DFT results

Experiment gives GaInO5Zn2 (P63/mmc) a = 3.291, c = 22.485 Å (single crystal, single-crystal XRD). With PBEsol, we obtain for GaInO5Zn2 (P63/mmc) a unit cell dimension a of 3.306 Å, a lattice constant c of 22.41 Å, a volumetric mass density of 6.190 g/cm³ and a mean distance to the closest neighbouring atom of 1.976 Å.
With PBE, we obtain for Co2Sn2Tb (P4/nmm) a unit cell dimension a of 4.332 Å and a lattice constant c of 10.28 Å.
Calculations on Au3Hf2In3 (Amm2) with PBEsol yield a unit cell dimension a of 4.815 Å, a unit cell dimension b of 6.216 Å, a lattice constant c of 10.38 Å, a volumetric mass density of 13.82 g/cm³ and a mean distance to the closest neighbouring atom of 2.893 Å.
Experiment gives unstrained InSb (cubic, F-43m) a density of 5.789 g/cm³ (single crystal, 298 K). Calculations on indium antimonide-IV (Cmcm) (under uniaxial strain of +0.8% in the [001] direction) with PBEsol yield a unit cell dimension a of 6.021 Å, a unit cell dimension b of 6.222 Å, a lattice constant c of 17.41 Å, a volumetric mass density of 7.227 g/cm³, a mean distance to the closest neighbouring atom of 2.991 Å and a shortest Sb–neighbor distance in the first coordination shell of 2.948 Å.
In the lab, AlC2Ta3 (P63/mmc) shows a = 3.09, c = 19.15 Å (MAX phase) and a density of 12.2 g/cm³ (theoretical density from lattice parameters). With PBEsol, we obtain for AlC2Ta3 (P63/mmc) a unit cell dimension a of 3.077 Å, a lattice constant c of 19.16 Å, a volumetric mass density of 12.56 g/cm³ and a mean distance to the closest neighbouring atom of 2.293 Å.
With LDA, we obtain for Fe2MnNi8Pd (Pmmm) a unit cell dimension a of 3.499 Å, a unit cell dimension b of 3.503 Å, a lattice constant c of 10.49 Å, a volumetric mass density of 9.592 g/cm³ and a mean distance to the closest neighbouring atom of 2.436 Å.
With PBE, we obtain for PtNiGeSi (Pmn21) (+1% uniaxial strain along [010]) a unit cell dimension a of 3.511 Å, a unit cell dimension b of 5.650 Å, a lattice constant c of 5.917 Å, a volumetric mass density of 10.03 g/cm³, a mean distance to the closest neighbouring atom of 2.425 Å and a shortest Ni–neighbor distance in the first coordination shell of 2.388 Å.
Experimentally, Ca2H4MgO10P2 (P-1) has a = 5.734, b = 6.78, c = 5.441 Å (single crystal, single-crystal diffractometry, on the paper's own axes). Experimentally, unstrained Ca2H4MgO10P2 (collinsite, P-1) has a density of 2.99 g/cm³ (single crystal, measured specific gravity, may contain some Fe). Calculations on collinsite (Ca2H4MgO10P2) (ε_biax = +2% in the (001) plane) with PBEsol yield a unit cell dimension a of 5.550 Å, a unit cell dimension b of 5.818 Å, a lattice constant c of 6.734 Å, a volumetric mass density of 2.902 g/cm³, a mean distance to the closest neighbouring atom of 1.493 Å and a shortest Ca–neighbor distance in the first coordination shell of 2.388 Å.
With PBEsol, we obtain for O4TiV (Pmn21) a unit cell dimension a of 2.874 Å, a unit cell dimension b of 9.170 Å, a lattice constant c of 4.568 Å, a volumetric mass density of 4.491 g/cm³, a mean distance to the closest neighbouring atom of 1.900 Å and a shortest Ti–neighbor distance in the first coordination shell of 1.916 Å.
Calculations on GeNiSiTi (Pm) (under uniaxial strain of +3% in the [100] direction) with PBEsol yield a unit cell dimension a of 6.122 Å, a unit cell dimension b of 2.863 Å, a lattice constant c of 6.423 Å, a volumetric mass density of 6.118 g/cm³, a mean distance to the closest neighbouring atom of 2.431 Å and a shortest Si–neighbor distance in the first coordination shell of 2.344 Å.
Calculations on BiCl6Cs2Li (P4/mmm) with PBEsol yield a unit cell dimension a of 5.331 Å, a lattice constant c of 10.85 Å, a volumetric mass density of 3.740 g/cm³ and a mean distance to the closest neighbouring atom of 2.808 Å.
When MnO (manganosite, Fm-3m) is measured, the density is 5.36 g/cm³. Calculations on MnO (manganese(II) oxide) (I-4m2) with LDA yield a unit cell dimension a of 3.270 Å, a lattice constant c of 4.226 Å, a volumetric mass density of 5.214 g/cm³, a mean distance to the closest neighbouring atom of 1.947 Å, a shortest O–neighbor distance in the first coordination shell of 1.947 Å and a maximum first-shell O–neighbour separation r_max of 1.947 Å.
With PBEsol, we obtain for Pb2SbNbO6 (Pmm2) a unit cell dimension a of 3.903 Å, a unit cell dimension b of 5.976 Å, a lattice constant c of 7.002 Å, a volumetric mass density of 7.372 g/cm³ and a mean distance to the closest neighbouring atom of 2.038 Å.
Measurements on unstrained As2Cu4Sr (R-3m) find a = 4.203, c = 23.452 Å (diffraction). Calculations on As2Cu4Sr (R-3m) (ε_biax = -2% in the (0001) plane) with r²SCAN yield a unit cell dimension a of 4.078 Å, a lattice constant c of 23.94 Å, a volumetric mass density of 7.104 g/cm³, a mean distance to the closest neighbouring atom of 2.523 Å, a shortest As–neighbor distance in the first coordination shell of 2.411 Å and a maximum first-shell As–neighbour separation r_max of 3.121 Å.
Calculations on Ta2Si4C5 (R-3m) (at 1.5 GPa) with rVV10 yield a unit cell dimension a of 3.092 Å, a lattice constant c of 45.65 Å, a volumetric mass density of 7.043 g/cm³, a mean distance to the closest neighbouring atom of 1.966 Å, a shortest Si–neighbor distance in the first coordination shell of 1.862 Å and a maximum first-shell Si–neighbour separation r_max of 1.938 Å.
With PBEsol, we obtain for PtSnTe4 (P2/m) (under uniaxial strain of +2.4% in the [010] direction) a unit cell dimension a of 5.333 Å, a unit cell dimension b of 4.229 Å, a lattice constant c of 7.219 Å, a volumetric mass density of 8.406 g/cm³, a mean distance to the closest neighbouring atom of 2.765 Å and a shortest Te–neighbor distance in the first coordination shell of 2.714 Å.
With PBE+D3(BJ), we obtain for Se4SnV (P-3m1) a unit cell dimension a of 3.649 Å, a lattice constant c of 23.34 Å, a volumetric mass density of 5.991 g/cm³ and a mean distance to the closest neighbouring atom of 2.611 Å.
Calculations on an isolated sheet of ordered SnS0.5Se0.5 with PBEsol yield a unit cell dimension a of 4.133 Å, a unit cell dimension b of 4.208 Å, a mean distance to the closest neighbouring atom of 2.626 Å and a z_max − z_min of the atomic positions of 2.748 Å.
With PBEsol, we obtain for Al5CoNi2Pt2 (C2/m) a unit cell dimension a of 12.70 Å, a unit cell dimension b of 4.108 Å, a lattice constant c of 5.121 Å, a volumetric mass density of 9.135 g/cm³, a mean distance to the closest neighbouring atom of 2.479 Å and a ∠(a, c) of the conventional cell of 107.3 °.
Calculations on As2BiMg3P (P-6m2) (under 1.5 GPa pressure) with PBEsol yield a unit cell dimension a of 4.593 Å, a lattice constant c of 10.81 Å, a volumetric mass density of 3.891 g/cm³, a mean distance to the closest neighbouring atom of 2.555 Å, a shortest P–neighbor distance in the first coordination shell of 2.638 Å and a maximum first-shell P–neighbour separation r_max of 2.652 Å.
With PBE, we obtain for ScTaO4 (scandium tantalate) (P-4m2) a unit cell dimension a of 3.516 Å, a lattice constant c of 5.228 Å, a volumetric mass density of 7.448 g/cm³ and a mean distance to the closest neighbouring atom of 2.024 Å.
Calculations on Fe5GeTm (Pnma) with PBE yield a unit cell dimension a of 7.888 Å, a unit cell dimension b of 4.884 Å and a lattice constant c of 9.993 Å.
Experimentally, FeAs (orthorhombic MnP-type, Pnma) has a = 5.439, b = 3.373, c = 6.026 Å (300 K, powder XRD, on the paper's own axes). Experimentally, unstrained FeAs (Pnma) has a density of 7.85 g/cm³ (300 K). With PBEsol, we obtain for MnP-type FeAs (Pnma) (+3% biaxial strain in the (001) plane) a unit cell dimension a of 5.544 Å, a unit cell dimension b of 3.315 Å, a lattice constant c of 5.825 Å, a volumetric mass density of 8.112 g/cm³, a mean distance to the closest neighbouring atom of 2.324 Å and a shortest Fe–neighbor distance in the first coordination shell of 2.324 Å.
Calculations on Y2Sc3N5 (C2/m) (+0.8% uniaxial strain along [100]) with PBEsol yield a unit cell dimension a of 10.96 Å, a unit cell dimension b of 3.266 Å, a lattice constant c of 8.034 Å, a volumetric mass density of 5.080 g/cm³, a mean distance to the closest neighbouring atom of 2.267 Å and a shortest N–neighbor distance in the first coordination shell of 2.247 Å.
Calculations on InN8Sc5Y2 (P4/mmm) with PBEsol yield a unit cell dimension a of 4.614 Å, a lattice constant c of 9.161 Å, a volumetric mass density of 5.359 g/cm³ and a mean distance to the closest neighbouring atom of 2.274 Å.
In experiments on unstrained Bi2O2Se (tetragonal layered, I4/mmm), a = 3.88, c = 12.16 Å. Calculations on Bi2O2Se (bismuth oxyselenide) (I4/mmm) (ε_biax = +3.6% in the (110) plane) with PBEsol yield a unit cell dimension a of 3.907 Å, a lattice constant c of 12.59 Å, a volumetric mass density of 9.154 g/cm³, a mean distance to the closest neighbouring atom of 2.522 Å, a shortest O–neighbor distance in the first coordination shell of 2.335 Å and a maximum first-shell O–neighbour separation r_max of 2.335 Å.
With PBE+D3(BJ), we obtain for HfS7SeSn3 (P3m1) a unit cell dimension a of 3.670 Å, a lattice constant c of 23.33 Å, a volumetric mass density of 5.115 g/cm³, a mean distance to the closest neighbouring atom of 2.584 Å, a shortest Sn–neighbor distance in the first coordination shell of 2.582 Å and a maximum first-shell Sn–neighbour separation r_max of 2.681 Å.
Experimentally, unstrained BN (hexagonal (layered), P63/mmc) has a = 2.504, c = 6.661 Å. Experimentally, unstrained BN (hexagonal, P63/mmc) has a density of 2.25 g/cm³ (theoretical). With r2SCAN+rVV10, we obtain for h-boron nitride (P63/mmc) (ε_biax = +3% in the (0001) plane) a unit cell dimension a of 2.576 Å, a lattice constant c of 6.573 Å, a volumetric mass density of 2.181 g/cm³, a mean distance to the closest neighbouring atom of 1.487 Å, a shortest N–neighbor distance in the first coordination shell of 1.487 Å and a maximum first-shell N–neighbour separation r_max of 1.487 Å.
Calculations on ordered MoS1.5Se0.5 (Pmn21) (ε_biax = +3% in the (010) plane) with PBE+D3(BJ) yield a unit cell dimension a of 3.275 Å, a unit cell dimension b of 12.16 Å, a lattice constant c of 5.665 Å, a volumetric mass density of 5.403 g/cm³, a mean distance to the closest neighbouring atom of 2.441 Å and a shortest Mo–neighbor distance in the first coordination shell of 2.412 Å.
Calculations on Al2LaO6Y (R32) (ε_biax = +1% in the (0001) plane) with PBE yield a unit cell dimension a of 5.416 Å, a lattice constant c of 12.94 Å, a volumetric mass density of 5.725 g/cm³, a mean distance to the closest neighbouring atom of 2.015 Å, a shortest Y–neighbor distance in the first coordination shell of 2.303 Å and a maximum first-shell Y–neighbour separation r_max of 2.303 Å.
As measured, AlPO4 (berlinite, P3121) at ambient pressure has a = 4.941, c = 10.96 Å. As measured, AlPO4 (hexagonal, P3121) at ambient pressure has a density of 2.59 g/cm³ (298 K). Calculations on berlinite (AlPO4) (P3121) (at 15 GPa) with PBEsol yield a unit cell dimension a of 4.450 Å, a lattice constant c of 10.52 Å, a volumetric mass density of 3.368 g/cm³, a mean distance to the closest neighbouring atom of 1.570 Å, a shortest Al–neighbor distance in the first coordination shell of 1.733 Å and a maximum first-shell Al–neighbour separation r_max of 1.759 Å.
Calculations on Ge3Si (P-6m2) (+1.5% uniaxial strain along [0001]) with r²SCAN yield a unit cell dimension a of 3.950 Å, a lattice constant c of 13.17 Å, a volumetric mass density of 4.590 g/cm³, a mean distance to the closest neighbouring atom of 2.423 Å, a shortest Si–neighbor distance in the first coordination shell of 2.416 Å and a maximum first-shell Si–neighbour separation r_max of 2.419 Å.